Computed values

Task: estimate the r2SCAN result for Mn3Se2S [Cmcm].
Answer: maximum magnetic moment on an individual atom 4.30 μB, volume magnetization μ_0M 0.00 T and ferromagnetic stabilization energy relative to the lowest competing magnetic order -191 meV per magnetic atom

Q: What does r2SCAN give for NiMn3Se4 [Pmn21]?
A: The maximum magnetic moment on an individual atom is 4.24 μB, the volume magnetization μ_0M is 0.18 T and the ferromagnetic stabilization energy relative to the lowest competing magnetic order is -18.8 meV per magnetic atom.

Q: What does r²SCAN+rVV10 give for TcGdO4Br2 [I-4m2]?
A: The maximum magnetic moment on an individual atom is 6.90 μB, the volume magnetization μ_0M is 0.00 T and the ferromagnetic stabilization energy relative to the lowest competing magnetic order is -1 meV per magnetic atom.

Task: estimate the r2SCAN result for Ga4Fe6Mo2Sc [Immm].
Answer: maximum magnetic moment on an individual atom 2.69 μB, volume magnetization μ_0M 0.00 T, magnitude of the spin polarization at the Fermi level 0.0 % and ferromagnetic stabilization energy relative to the lowest competing magnetic order -56.5 meV per magnetic atom

Q: What does PBE give for CrSr3O5 [I4/mcm]?
A: The maximum magnetic moment on an individual atom is 1.39 μB, the volume magnetization μ_0M is 0.00 T and the ferromagnetic stabilization energy relative to the lowest competing magnetic order is -1 meV per magnetic atom.

Task: estimate the PBE result for FeSr2O3Br [P4/nmm].
Answer: maximum magnetic moment on an individual atom 3.35 μB, volume magnetization μ_0M 0.00 T and ferromagnetic stabilization energy relative to the lowest competing magnetic order -239 meV per magnetic atom

Task: estimate the r²SCAN+U+rVV10 result for GaMnLa2O6 [P2_1/c] (remark: the magnetic order is undecided).
Answer: maximum magnetic moment on an individual atom 3.35 μB, volume magnetization μ_0M 0.00 T and ferromagnetic stabilization energy relative to the lowest competing magnetic order 0.0 meV per magnetic atom

Q: What does r²SCAN+U give for CoF3 (cobalt(III) fluoride) [C2/m]?
A: The maximum magnetic moment on an individual atom is 3.15 μB, the volume magnetization μ_0M is 0.00 T and the ferromagnetic stabilization energy relative to the lowest competing magnetic order is -158 meV per magnetic atom.
In the lab, CoF3 (R-3c) shows an ordered moment of 4.4 μB (for Co, 4.2 K).

Q: What does r2SCAN give for NiCo2Fe [Pm-3m]?
A: The maximum magnetic moment on an individual atom is 2.98 μB, the volume magnetization μ_0M is 1.91 T, the magnitude of the spin polarization at the Fermi level is 61 % and the ferromagnetic stabilization energy relative to the lowest competing magnetic order is 151 meV per magnetic atom.

Task: estimate the r2SCAN result for Li4CuAl3O8 [R-3m].
Answer: maximum magnetic moment on an individual atom 1.00 μB, volume magnetization μ_0M 0.00 T and ferromagnetic stabilization energy relative to the lowest competing magnetic order -38 meV per magnetic atom

Q: What does r²SCAN+U give for rutile ferrous fluoride [P4_2/mnm]?
A: The maximum magnetic moment on an individual atom is 3.45 μB, the volume magnetization μ_0M is 0.00 T and the ferromagnetic stabilization energy relative to the lowest competing magnetic order is -19.3 meV per magnetic atom.
Experiment gives it an ordered moment of 4.05 μB (rutile, powder, for Fe, neutron diffraction). Experiment gives FeF2 (amorphous) a saturation moment per atom of 1.3 μB (film, approximate; saturated at high field, below 21 K, magnetization).

Task: estimate the r2SCAN result for IrYBa2O6 [Fm-3m].
Answer: maximum magnetic moment on an individual atom 0.85 μB, volume magnetization μ_0M 0.16 T, magnitude of the spin polarization at the Fermi level 100 % and ferromagnetic stabilization energy relative to the lowest competing magnetic order 45 meV per magnetic atom

Task: estimate the r2SCAN result for Co4Fe5Si3 [P-3m1].
Answer: maximum magnetic moment on an individual atom 2.91 μB, volume magnetization μ_0M 1.44 T, magnitude of the spin polarization at the Fermi level 94 % and ferromagnetic stabilization energy relative to the lowest competing magnetic order 57 meV per magnetic atom

Task: estimate the r²SCAN+rVV10 result for MnCuRbF6 [C2/c].
Answer: maximum magnetic moment on an individual atom 3.17 μB, volume magnetization μ_0M 0.00 T and ferromagnetic stabilization energy relative to the lowest competing magnetic order -40 meV per magnetic atom

Q: What does r²SCAN+U+rVV10 give for VMg2Cl6 [P-31m]?
A: The maximum magnetic moment on an individual atom is 2.49 μB, the volume magnetization μ_0M is 0.00 T and the ferromagnetic stabilization energy relative to the lowest competing magnetic order is -1 meV per magnetic atom.

Q: What does r2SCAN give for Pd7Lu12 [Im-3]?
A: The maximum magnetic moment on an individual atom is 0.07 μB, the volume magnetization μ_0M is 0.09 T, the magnitude of the spin polarization at the Fermi level is 53 % and the ferromagnetic stabilization energy relative to the lowest competing magnetic order is 7.1 meV per magnetic atom.

Q: What does PBE give for ZnNiMn2O6 [R3]?
A: The maximum magnetic moment on an individual atom is 2.37 μB, the volume magnetization μ_0M is 0.48 T and the ferromagnetic stabilization energy relative to the lowest competing magnetic order is -114 meV per magnetic atom.

Task: estimate the r²SCAN+U result for Ba3CrO5 [I4/mcm].
Answer: maximum magnetic moment on an individual atom 1.49 μB, volume magnetization μ_0M 0.00 T and ferromagnetic stabilization energy relative to the lowest competing magnetic order -1 meV per magnetic atom

Task: estimate the r2SCAN result for YOs3Si2 [P6/mmm].
Answer: maximum magnetic moment on an individual atom 0.27 μB, volume magnetization μ_0M 0.11 T, magnitude of the spin polarization at the Fermi level 10 % and ferromagnetic stabilization energy relative to the lowest competing magnetic order 4 meV per magnetic atom

Task: estimate the r²SCAN+U+rVV10 result for Li2MoO3 (lithium molybdate(IV)) [P-1].
Answer: maximum magnetic moment on an individual atom 1.01 μB, volume magnetization μ_0M 0.00 T and ferromagnetic stabilization energy relative to the lowest competing magnetic order -108 meV per magnetic atom

Task: estimate the r2SCAN result for NiCo2 [Pnma].
Answer: maximum magnetic moment on an individual atom 1.96 μB, volume magnetization μ_0M 1.60 T, magnitude of the spin polarization at the Fermi level 60 % and ferromagnetic stabilization energy relative to the lowest competing magnetic order 141 meV per magnetic atom

Task: estimate the r2SCAN result for Co2AsO6 [C2/m].
Answer: maximum magnetic moment on an individual atom 0.87 μB, volume magnetization μ_0M 0.12 T and ferromagnetic stabilization energy relative to the lowest competing magnetic order 45 meV per magnetic atom

Task: estimate the r2SCAN result for VNiLiF6 [P4_2nm].
Answer: maximum magnetic moment on an individual atom 1.71 μB and volume magnetization μ_0M 0.00 T

Task: estimate the r²SCAN+U result for CrCuBa2O6 [P2].
Answer: maximum magnetic moment on an individual atom 0.46 μB, volume magnetization μ_0M 0.00 T and ferromagnetic stabilization energy relative to the lowest competing magnetic order -30 meV per magnetic atom

Task: estimate the PBE result for L21 InAg2Gd.
Answer: maximum magnetic moment on an individual atom 7.00 μB, volume magnetization μ_0M 0.00 T, magnitude of the spin polarization at the Fermi level 0.0 % and ferromagnetic stabilization energy relative to the lowest competing magnetic order -7 meV per magnetic atom

Task: estimate the r2SCAN result for Cr2SbO6 [P4_2/mnm].
Answer: maximum magnetic moment on an individual atom 2.11 μB, volume magnetization μ_0M 0.63 T and magnitude of the spin polarization at the Fermi level 100 %

Q: What does r2SCAN give for Al2ZnCuMn4 [P4/mmm]?
A: The maximum magnetic moment on an individual atom is 3.61 μB, the volume magnetization μ_0M is 0.00 T, the magnitude of the spin polarization at the Fermi level is 0.0 % and the ferromagnetic stabilization energy relative to the lowest competing magnetic order is -5 meV per magnetic atom.

Task: estimate the r²SCAN+U result for Ce2Ba2O5 [Pbam] (remark: the magnetic order is undecided).
Answer: maximum magnetic moment on an individual atom 0.91 μB, volume magnetization μ_0M 0.00 T and ferromagnetic stabilization energy relative to the lowest competing magnetic order 0.0 meV per magnetic atom

Task: estimate the r2SCAN result for ZrU4N5 [I4/m] (remark: the magnetic order is undecided).
Answer: maximum magnetic moment on an individual atom 1.41 μB, volume magnetization μ_0M 0.00 T, magnitude of the spin polarization at the Fermi level 0.0 % and ferromagnetic stabilization energy relative to the lowest competing magnetic order -2 meV per magnetic atom

Q: What does r2SCAN give for tetragonal spinel FeMn2O4?
A: The maximum magnetic moment on an individual atom is 3.57 μB, the volume magnetization μ_0M is 0.62 T, the magnitude of the spin polarization at the Fermi level is 100 % and the ferromagnetic stabilization energy relative to the lowest competing magnetic order is -245.7 meV per magnetic atom.
Experimentally, FeMn2O4 (spinel) has a saturation moment per atom of 0.221 μB.

Task: estimate the r²SCAN+U result for Al3MoO6 [Pna21].
Answer: maximum magnetic moment on an individual atom 1.54 μB and volume magnetization μ_0M 0.00 T

Q: What does r²SCAN+rVV10 give for Eu2TeCl2 [P-3m1]?
A: The maximum magnetic moment on an individual atom is 6.87 μB, the volume magnetization μ_0M is 1.08 T and the ferromagnetic stabilization energy relative to the lowest competing magnetic order is 0.0 meV per magnetic atom.